| Crystal | Space group | System | Method | Result | experiment |
|---|---|---|---|---|---|
| chalcostibite CuSbS2 | Pnma | at 3 GPa | DFT (r2SCAN) | atomic volume 19.9 Å3/atom | CuSbS2 (Pnma) at ambient pressure: volume = 20.70 Å³/atom (diffraction) |
| C<sub>14</sub>H<sub>14</sub>N<sub>4</sub>O<sub>6</sub> | P-1, No. 2 | +3% uniaxial strain along [100] | r2SCAN+D3(BJ) | calculated electronic band gap 2.31 eV | - |